Computed values

When LiNbO3 (R-3) is measured, the highest zone-centre phonon is 738 cm⁻¹ (powder, Raman scattering). PET-OMat-S (machine-learned potential) gives ilmenite-type lithium niobate (remark: without LO-TO splitting) a maximum zone-center phonon frequency (no LO-TO splitting) of 751 1/cm.
PBEsol+SOC gives KIrS₂ in R3m, no. 160 (uniaxial strain ε = +1.5% along [0001]) (remark: without LO-TO splitting) a maximum zone-center phonon frequency (no LO-TO splitting) of 340 1/cm.
As measured, unstrained CaWO4 (scheelite, I41/a) has a highest zone-centre phonon of 912 cm⁻¹ (quoted from earlier observation). PBEsol gives calcium tungstate in I4₁/a, no. 88 (under biaxial strain of +1.5% in the (001) plane, other dimensions fixed) (remark: without LO-TO splitting) a maximum zone-center phonon frequency (no LO-TO splitting) of 900 1/cm.
r2SCAN gives Zr2GeN in P63/mmc (remark: without LO-TO splitting) a maximum zone-center phonon frequency (no LO-TO splitting) of 510 1/cm.
r2SCAN predicts that kesterite-type Cu₂ZnGeTe₄ (biaxial ε∥ = +0.5%, (110) plane) (remark: without LO-TO splitting) has a maximum zone-center phonon frequency (no LO-TO splitting) of 212 1/cm.
PBEsol predicts that AgPbIrH6 in P3m1 (remark: without LO-TO splitting) has a maximum zone-center phonon frequency (no LO-TO splitting) of 2014 1/cm.
MACE-MPA-0 (machine-learned potential) predicts that Sc₃RhIn₂ in P4/mmm, no. 123 (remark: without LO-TO splitting) has a maximum zone-center phonon frequency (no LO-TO splitting) of 213 1/cm.
MACE-MPA-0 (machine-learned potential) gives FeMo2Mn in F-43m (remark: without LO-TO splitting) a maximum zone-center phonon frequency (no LO-TO splitting) of 221 1/cm.
MACE-MPA-0 (machine-learned potential) gives manganese gallium nitride in Pm-3m, no. 221 (remark: without LO-TO splitting) a maximum zone-center phonon frequency (no LO-TO splitting) of 570 1/cm.
When ZrSe3 (P21/m) is measured, the highest zone-centre phonon is 302 cm⁻¹ (ZrSe3 type, Ag mode, Se-Se pair stretch, Raman). rVV10 predicts that zirconium triselenide in P2₁/m, no. 11 (remark: without LO-TO splitting) has a maximum zone-center phonon frequency (no LO-TO splitting) of 273 1/cm.
r2SCAN predicts that GaIn₂AlN₄ in Cmmm, no. 65 (constrained to the ScIn₂AlN₄ lattice) (remark: without LO-TO splitting) has a maximum zone-center phonon frequency (no LO-TO splitting) of 637 1/cm.
SOGGA11 gives titanium monotelluride in I4₁md, no. 109 (remark: without LO-TO splitting) a maximum zone-center phonon frequency (no LO-TO splitting) of 247 1/cm.
In experiments on unstrained IrO2 (rutile, P42/mnm), the highest zone-centre phonon is 752 cm⁻¹ (Raman scattering). PET-OMAD-S (machine-learned potential) predicts that iridium oxide in P4₂/mnm, no. 136 (uniaxial strain ε = +1% along [100]) (remark: without LO-TO splitting) has a maximum zone-center phonon frequency (no LO-TO splitting) of 768 1/cm.
Measurements on Si0.5Ge0.5 (diamond-type random alloy, Fd-3m) find a highest zone-centre phonon of 490 cm⁻¹ (film, 300 K, Raman scattering). Tersoff (force field) predicts that zinc-blende SiGe (uniaxial strain ε = +3.6% along [001]) (remark: without LO-TO splitting) has a maximum zone-center phonon frequency (no LO-TO splitting) of 443 1/cm.
r2SCAN gives Ni2AgCuIn2 in P3m1 (-1% biaxial strain in the (11-20) plane) (remark: without LO-TO splitting) a maximum zone-center phonon frequency (no LO-TO splitting) of 215 1/cm.
LDA predicts that AsS₂ in C2/m, no. 12 (remark: without LO-TO splitting) has a maximum zone-center phonon frequency (no LO-TO splitting) of 471 1/cm.
r2SCAN gives CsTlO2 in R3m (remark: without LO-TO splitting) a maximum zone-center phonon frequency (no LO-TO splitting) of 409 1/cm.
optB88-vdW gives TaAu2 in I4/mmm (remark: without LO-TO splitting) a maximum zone-center phonon frequency (no LO-TO splitting) of 145 1/cm.
r2SCAN predicts that Ta₅V in P4/mmm, no. 123 (uniaxial [110] strain of +3%, laterally clamped) (remark: without LO-TO splitting) has a maximum zone-center phonon frequency (no LO-TO splitting) of 205 1/cm.
PBEsol gives Sc₃Pd₂Mg₃Si in P-62m, no. 189 (remark: without LO-TO splitting) a maximum zone-center phonon frequency (no LO-TO splitting) of 341 1/cm.
HSE06 gives MoSi2-type Au₂Al in I4/mmm, no. 139 (uniaxial strain ε = +0.8% along [110]) (remark: doubtful: the k-mesh, or the interpolation on it, may be too coarse; without LO-TO splitting) a maximum zone-center phonon frequency (no LO-TO splitting) of 202 1/cm.
r2SCAN predicts that tungsten in P6/mmm, no. 191 (remark: without LO-TO splitting) has a maximum zone-center phonon frequency (no LO-TO splitting) of 165 1/cm.
When InCuS2 (I-42d) is measured, the highest zone-centre phonon is 328 cm⁻¹ (infrared spectroscopy). SevenNet-0+D3(BJ) (machine-learned potential) gives InCuS₂ in P3m1, no. 156 (remark: without LO-TO splitting) a maximum zone-center phonon frequency (no LO-TO splitting) of 321 1/cm.
MACE-MPA-0 (machine-learned potential) predicts that Nb₂Ni₄Al₃Ge₃ in I4/mmm, no. 139 (5 GPa) (remark: without LO-TO splitting) has a maximum zone-center phonon frequency (no LO-TO splitting) of 324 1/cm.
r2SCAN gives ZrNi₂P₂ in I4/mmm, no. 139 (under biaxial strain of +1% in the (100) plane, other dimensions fixed) (remark: without LO-TO splitting) a maximum zone-center phonon frequency (no LO-TO splitting) of 408 1/cm.
PBEsol gives HfCuSi₂ in P4/nmm, no. 129 (biaxial ε∥ = -1.2%, (001) plane) (remark: without LO-TO splitting) a maximum zone-center phonon frequency (no LO-TO splitting) of 371 1/cm.
PET-OMAD-S (machine-learned potential) gives Ta₃NbRh₄In₂ in Amm2, no. 38 (remark: without LO-TO splitting) a maximum zone-center phonon frequency (no LO-TO splitting) of 224 1/cm.
HSE06 gives Mg₂CdHgTe₄ in P3m1, no. 156 (biaxial ε∥ = -2%, (0001) plane) (remark: without LO-TO splitting) a maximum zone-center phonon frequency (no LO-TO splitting) of 275 1/cm.
r2SCAN gives Ag₄SiGeO₆ in Cm, no. 8 (remark: without LO-TO splitting) a maximum zone-center phonon frequency (no LO-TO splitting) of 960 1/cm.
PBEsol predicts that antiperovskite Mg₃NBi (20 GPa) (remark: without LO-TO splitting) has a maximum zone-center phonon frequency (no LO-TO splitting) of 599 1/cm.
r2SCAN predicts that Zn₃HgW₂O₈ in P1, no. 1 (uniaxial strain ε = +1.2% along [001]) (remark: without LO-TO splitting) has a maximum zone-center phonon frequency (no LO-TO splitting) of 904 1/cm.
MACE-MPA-0 (machine-learned potential) gives BaNi₃O₄ in Cmmm, no. 65 (constrained to the BaCu₃O₄ lattice) (remark: without LO-TO splitting) a maximum zone-center phonon frequency (no LO-TO splitting) of 372 1/cm.